CaBe2P2 (P-3m1): theory against experiment

Lattice constant a: expt.: 3.76 Å (Guinier X-ray powder diffraction) | calculated: HSE06 3.732 Å; PBEsol 3.715 Å; r2SCAN 3.745 Å
Lattice constant c: expt.: 6.641 Å (Guinier X-ray powder diffraction) | calculated: HSE06 6.607 Å; PBEsol 6.547 Å; r2SCAN 6.613 Å